Simulation summary

formula  symmetry  system  method  remark  result  experiment
ReB  Cmcm  -  r²SCAN  -  DOS near EF (about ±0.2 eV) 0.449 states/eV per atom; Fermi velocity averaged over the Fermi surface 6.128 10⁵ m/s  -
lead tin telluride (Pb₄SnTe₅)  I4/mmm  -  GGA-PBEsol  -  Debye temperature from elastic constants 190.9 K  -
WNbS₃Se  -  atomically thin sheet  DFT-LDA  doubtful  work function φ 6.14 eV  -
silver scandium vanadium oxide (AgScV₂O₆)  P4/mmm  -  GGA-PBE  doubtful: it includes the strain energy of another functional's geometry  formation energy -2.17 eV per atom  -
Zn₃HgSe₂Te₂  Pmm2  +1.5% uniaxial strain along [100], other dimensions held  Stillinger-Weber (force field)  -  strain energy Es 1.752 meV/atom; uniaxial normal stress (compression negative) 1.359 GPa  -
niobium titanium nitride (NbTiN₂)  P4/mmm  -  GGA-PBEsol  -  a-axis length 3.038 Å; lattice parameter c 4.304 Å; ρ_calc 7.054 g/cm³; avg. NN distance rNN 2.148 Å; minimum first-shell distance around N 2.148 Å; d_max from N to its first coordination shell 2.152 Å  -
zinc lead oxide (ZnPb₂O₃)  -  atomically thin sheet  DFT-LDA  -  conduction band minimum below the vacuum level 2.16 eV  -
Ni₃Cu₃Sn₂ intermetallic  Pmm2  +1.2% biaxial strain in the (001) plane  DFT-LDA  -  calculated band-gap energy 0.00 eV  -
indium iron oxide (InFe₃O₆)  R3  +2% biaxial strain in the (0001) plane  GGA-PBEsol  -  largest atomic spin magnetic moment 3.781 μ_B; average in-plane stress (tensile positive) 6.513 GPa  -
hafnium zirconium titanium oxide (HfZrTi₂O₈)  Pmmm  +2% biaxial strain in the (001) plane, other dimensions held  GGA-PBEsol  -  calculated band-gap energy 1.73 eV  -
NaBaVO₄ (sodium barium orthovanadate)  P3m1  -  PBE+U  -  calculated band gap on the k-point mesh, which may exceed the true gap (0 if below 0.1 eV) 3.73 eV  -
strontium titanium ruthenium oxide (Sr₂TiRuO₆)  P4/mmm  at 10 GPa  GGA-PBE  -  a-axis length 3.866 Å; lattice parameter c 7.804 Å; ρ_calc 5.982 g/cm³; avg. NN distance rNN 2.087 Å; average nearest-neighbor distance at the 6-coordinate Ti site 1.929 Å  -
RuZrCaPbO₆  F4̄3m  -  GGA-PBE  -  magnetic moment 0.20 μB/atom  -
NbWAl₁₀ intermetallic  P312  -  PW91  doubtful  DOS near EF (about ±0.4 eV) 0.288 states/eV per atom  -
HfNbTi2O8  Pmmm  +2% biaxial strain in the (100) plane, other dimensions held  GGA-PBE  doubtful  DOS near EF (about ±0.4 eV) 0.324 states/eV per atom; spin polarization ratio near the Fermi energy 23.49 %  -
TaNbP2  P-6m2  -  GGA-PBEsol  -  ρ_calc 8.973 g/cm³; avg. NN distance rNN 2.521 Å; a-axis length 3.288 Å; lattice parameter c 6.637 Å; average nearest-neighbor distance at the 6-coordinate P site 2.521 Å  -
CuAsO  Pnma  -  r²SCAN  -  ρ_calc 5.786 g/cm³; avg. NN distance rNN 1.879 Å; a-axis length 10.25 Å; b 3.522 Å; lattice parameter c 4.912 Å; average nearest-neighbor distance at the 4-coordinate O site 2.036 Å  -
WTe₂ (tungsten(IV) telluride)  -  atomically thin sheet, +1% biaxial strain in its plane  GGA-PBEsol  -  avg. NN distance rNN 2.738 Å; geometric thickness (center to center of the outermost atoms) 4.142 Å; minimum first-shell distance around W 2.698 Å; d_max from W to its first coordination shell 2.847 Å  -
spinel Rh₂CuSe₄  -  -0.5% biaxial strain in the (110) plane  GGA-PBEsol  -  ρ_calc 7.293 g/cm³; avg. NN distance rNN 2.399 Å; minimum first-shell distance around Rh 2.462 Å; d_max from Rh to its first coordination shell 2.465 Å; ε⊥ (normal to the (110) plane) 0.673 %  -
rutile hafnium dioxide  -  -  DFT-LDA  -  cell volume per atom 12.1 Å³/atom  HfO2 (P21/c): volume 11.53 Å³/atom (diffraction)
In₄TeSe₂S  P3m1  -3.6% uniaxial strain along [1-100], other dimensions held  PBE+D3(BJ)  -  avg. NN distance rNN 2.655 Å; minimum first-shell distance around S 2.553 Å; d_max from S to its first coordination shell 2.573 Å  -
gallium aluminum nitride (Ga₃AlN₄)  P4̄3m  -1% biaxial strain in the (001) plane  GFN1-xTB (tight binding)  -  strain energy Es 1.184 meV/atom; average in-plane stress (tensile positive) -1.510 GPa  -
bcc elemental iron  Im3̄m  -  GGA-PBE  -  DOS near EF (about ±0.2 eV) 0.961 states/eV per atom; Fermi velocity averaged over the Fermi surface 3.975 10⁵ m/s; spin polarization ratio near the Fermi energy 47.77 %; G_Hill 86.32 GPa; E_VRH 226.4 GPa; elastic constant C11 287.8 GPa  shear modulus 80 GPa (99.9+% purity), Young's modulus 210 GPa (welded), C11 233.1 GPa (α, single crystal, 300 K, adiabatic)
NbW2MoS8  P-6m2  -  r²SCAN+rVV10  -  a-axis length 3.211 Å; lattice parameter c 24.76 Å; ρ_calc 6.104 g/cm³; avg. NN distance rNN 2.422 Å  -